Task: estimate the HSEsol result for BaIn₂Te₄ (I422).
Answer: average volume per atom 36.5 Å³ per atom

Task: estimate the r2SCAN result for Cs2AgBiF6 (Fm-3m).
Answer: average volume per atom 20.5 Å³ per atom

Q: What does vdW-DF-cx give for PoTe₂ (P3̄m1)?
A: The average volume per atom is 33.4 Å³ per atom.

Q: What does r2SCAN give for Li₂SnS₃ (C2/c)?
A: The average volume per atom is 18.2 Å³ per atom.
In the lab, Li2SnS3 (C2/c) shows a volume of 18.06 Å³/atom (296 K, diffraction).